With PBE+D3(BJ), we obtain for In2SbI (space group P63mc) a cell volume per atom of 40.1 A^3/atom.
With GGA-PBEsol, we obtain for monoclinic SnGeSi$_2$O$_8$ (space group #6) a cell volume per atom of 9.3 A^3/atom.
Calculations on trigonal ScGeBi$_3$Te$_7$ (space group #156) with r²SCAN+rVV10 yield a cell volume per atom of 32.6 A^3/atom.
With MACE-MPA-0 (machine-learned potential), we obtain for monoclinic MnSbSe$_2$I (space group #12) (+1.5% biaxial strain in the (001) plane) a cell volume per atom of 28.7 A^3/atom. As measured, unstrained MnSbSe2I (C2/m) has a volume of 27.15 Å³/atom (153 K, diffraction).